First-principles data

When Al$_{2}$BNP$_{2}$ in Cm, no. 8 is calculated with SevenNet-l3i5 (machine-learned potential), the bulk elastic modulus is 102 GPa.

We ran PBEsol on ordered AgSn$_{0.5}$Ge$_{0.5}$Te$_{2}$ in Fmm2, no. 42 and found that its bulk elastic modulus is 35 GPa.

We ran PBEsol on ZnNi$_{9}$Sb$_{2}$ in P4/mmm, no. 123 and found that its elastic stiffness c13 is 159.7 GPa, its elastic stiffness c33 is 262.3 GPa, its elastic stiffness c44 is 110.6 GPa, its largest single-site spin moment (m$_{max}$) is 0.175 μB, its ν$_{H}$ is 0.309 and its longitudinal wave speed c$_{L}$ in a polycrystal is 5.651 km/s.

When Co$_{3}$U$_{2}$Si in P6$_{3}$/mmc, no. 194 ((0001) in-plane biaxial strain of +3.6%, no out-of-plane cell relaxation) is calculated with r²SCAN, the electronic density of states near the Fermi level (within about 0.4 eV) is 1.026 states/eV per atom, the spin polarisation of the electronic states near the Fermi level is 24.57 % and the largest single-site spin moment (m$_{max}$) is 1.258 μB.

We ran r²SCAN on Au$_{3}$PdNaC$_{6}$N$_{6}$ in P312, no. 149 (P = 4 GPa) and found that its unit-cell edge length a is 5.942 angstrom, its unit-cell edge length c is 8.301 angstrom, its ρ is 5.733 g/cm3, its ⟨d$_{NN}$⟩ is 1.442 angstrom, its shortest Pd–neighbor distance in the first coordination shell is 2.153 angstrom and its longest Pd bond length in the first coordination shell is 2.153 angstrom.

We ran PBEsol on Cr$_{2}$VTiN$_{4}$ in Pmmm, no. 47 (P = 2 GPa) (remark: doubtful) and found that its electronic density of states near the Fermi level (within about 0.2 eV) is 0.492 states/eV per atom, its spin polarisation of the electronic states near the Fermi level is -13.05 % and its largest single-site spin moment (m$_{max}$) is 2.208 μB.

When C$_{13}$H$_{9}$NSe in P2$_{1}$2$_{1}$2$_{1}$, no. 19 (P = 4 GPa) is calculated with r²SCAN+D3(BJ), the unit-cell edge length a is 5.452 angstrom, the cell parameter along the b axis is 8.362 angstrom, the unit-cell edge length c is 18.41 angstrom, the ρ is 2.044 g/cm3, the ⟨d$_{NN}$⟩ is 1.171 angstrom and the shortest C–neighbor distance in the first coordination shell is 1.076 angstrom. As measured, C13H9NSe (P212121) has a = 5.888, b = 8.761, c = 20.308 Å (163 K, diffraction, on the paper's own axes).

When ZrP$_{2}$O$_{6}$Cl$_{2}$ in P$\bar{3}$m1, no. 164 is calculated with HSE06+D3(BJ), the calculated E$_{g}$ is 5.7 eV.

We ran r²SCAN+D4 on Bi$_{2}$SbGaS$_{6}$ in R3m, no. 160 (remark: doubtful) and found that its conduction-band effective mass is 0.33 m₀.

When Mg2Hg2S3Se in Cmm2 is calculated with HSE06, the calculated direct band gap is 1.861 eV and the directionally averaged hole effective mass (harmonic mean) is 0.406 m₀.

When In$_{2}$AuTi$_{3}$ in P4/mmm, no. 123 is calculated with PBEsol, the bulk elastic modulus is 121 GPa.

When AgYSe$_{2}$ in C2/m, no. 12 is calculated with r²SCAN, the shortest Ag–neighbor distance in the first coordination shell is 2.622 angstrom and the longest Ag bond length in the first coordination shell is 2.972 angstrom.

When K2GeI6 in I4/m is calculated with PBEsol, the calculated direct band gap is 0.418 eV.

When InZn$_{6}$SrBa in P$\bar{3}$m1, no. 164 (P$\bar{3}$m1 site ordering, fraction of unlike pairs = 100%) is calculated with vdW-DF3-opt1 (remark: doubtful: it includes the strain energy of another functional's geometry), the energy relative to the P3m1 ordering is 0.579 meV per atom.

We ran SevenNet-l3i5 (machine-learned potential) on Y4CSn2 in I4/mmm and found that its lowest optical phonon frequency at Γ (imaginary shown as negative) is 66.70 cm-1.

When WTiS$_{2}$Se$_{2}$ in P$\bar{3}$m1, no. 164 (under biaxial strain of -0.5% in the (0001) plane) is calculated with GFN1-xTB (tight binding) (remark: doubtful: it relaxed to a cell whose proportions differ from the given one's by over 8%), the calculated E$_{g}$ is 0.0 eV.